We ran GGA-PBEsol on orthorhombic HfMoNi (Imma) (-0.5% (001) biaxial strain) and found that its lattice parameter along the a axis is 4.914 Å, its b is 5.008 Å, its c-axis lattice parameter is 7.525 Å, its volumetric mass density is 11.95 g/cm3, its average nearest-neighbor distance ⟨d<sub>NN</sub>⟩ is 2.622 Å and its minimum first-shell coordination distance d<sub>min</sub> of Mo is 2.457 Å.
We ran GFN1-xTB (tight binding) on monoclinic Ti<sub>3</sub>SnO<sub>8</sub> (C2/m) ((001) biaxial strain, ε<sub>∥</sub> = +2.4%, ε<sub>⊥</sub> = 0) and found that its hole eff. mass (directional harmonic avg.) is 0.836 m_e, its E<sub>strain</sub> is 9.294 meV per atom and its average in-plane stress (tensile positive) is 6.628 GPa.
We ran r²SCAN on rhombohedral CoPt<sub>2</sub>NiSi<sub>2</sub> (R3m) (under 10 GPa) and found that its relative volume change is -4.489 %.
We ran PET-OMat-S (machine-learned potential) on rhombohedral Ga<sub>7</sub>NSb<sub>6</sub> (R3m) and found that its lowest optical phonon frequency at Γ (imaginary shown as negative) is -92.35 cm-1.
We ran LDA (VWN) on trigonal SnGe<sub>3</sub> (P3m1) and found that its DOS within ~0.2 eV of E<sub>F</sub> is 0.095 states/eV per atom.
When NaLiNb2O6 (R3) (+2% biaxial strain in the (11-20) plane) is calculated with GGA-PBEsol, the m<sub>e</sub>* is 1.04 m_e.
When monoclinic TaWNbAsP<sub>2</sub> (Cm) is calculated with GGA-PBE, the DOS within ~0.4 eV of E<sub>F</sub> is 0.315 states/eV per atom.
We ran HSE06@PBE on trigonal Ba<sub>2</sub>SrZr<sub>2</sub>SnO<sub>9</sub> (P3m1) (under 16 GPa) and found that its computed bandgap is 6.06 eV.
We ran PET-OMat-S (machine-learned potential) on orthorhombic Fe<sub>3</sub>CoB<sub>4</sub> (C222) and found that its compression modulus is 256 GPa.
When Cd4S3Te (P3m1) (-3.6% biaxial strain in the (0001) plane) is calculated with r²SCAN (remark: without LO-TO splitting), the top zone-centre optical mode is 305 cm-1.
We ran GGA-PBEsol on a 2D form of Ca<sub>2</sub>CuO<sub>2</sub>Br<sub>2</sub> (+2.4% in-plane biaxial strain) and found that its lowest optical phonon frequency at Γ (imaginary shown as negative) is 51.73 cm-1.
We ran PET-OMAD-S (machine-learned potential) on rhombohedral Sc<sub>4</sub>In<sub>3</sub>N<sub>7</sub> (R-3m) (R-3m ordered phase, 43% dissimilar pairs) and found that its E<sub>rel</sub> (reference: R-3m ordering, 14% unlike pairs) is 16.35 meV per atom.
When orthorhombic AuSn<sub>4</sub> (Ccce) (under uniaxial strain of +1.2% in the [001] direction) is calculated with PET-OMAD-S (machine-learned potential), the average volume per atom is 24.9 Å³/atom. Experimentally, unstrained AuSn4 (Aea2) has a volume of 24.84 Å³/atom (diffraction).
When trigonal GaAlAsSb (P3m1) (-1% (0001) biaxial strain) is calculated with GGA-PBEsol (remark: without LO-TO splitting), the top zone-centre optical mode is 334 cm-1.
We ran LDA on Hf2TiRuN4 (Pmmm) and found that its average volume per atom is 10.4 Å³/atom.
When rhombohedral InGaS<sub>3</sub> (R32) is calculated with HSE06+D3(BJ)-ATM, the computed bandgap is 1.33 eV. When InGaS3 (P61) is measured, the band gap is 2.73 eV (imaging spectroscopic ellipsometry).